Compound & Space group & Case & Functional & V/N [Å³ per atom] & measured \\
\hline
tetragonal BaZnO$_{2}$ & P4/nmm, tetragonal & - & DFT (PBEsol) & 14.8 & BaZnO2 (P3121): volume = 17.00 Å³/atom (diffraction) \\
tetragonal InAu$_{2}$Sb & P4/mmm, tetragonal & +0.5% uniaxial strain along [100] & PET-MAD-S 1.6 (machine-learned potential) & 23.0 & - \\
orthorhombic TiVB$_{2}$ & Pmc2$_{1}$, orthorhombic & at 5 GPa & BEEF-vdW & 9.6 & - \\
trigonal Pt$_{2}$Al$_{3}$ & P-3m1, trigonal & +1.2% uniaxial strain along [0001] & DFT (PBEsol) & 16.0 & - \\
tetragonal Ba$_{7}$Bi$_{3}$O$_{2}$ & I4/mmm, tetragonal & - & SevenNet-l3i5 (machine-learned potential) & 37.5 & - \\
HgGaBr4 & P-1 & +3% biaxial strain in the (001) plane & rev-vdW-DF2 & 32.6 & - \\
Pb4Mg2Se5Te & P-3m1 & - & PET-OMat-S (machine-learned potential) & 27.9 & - \\
Ga7AlSe8 & P3m1 & - & vdW-DF2 & 28.0 & - \\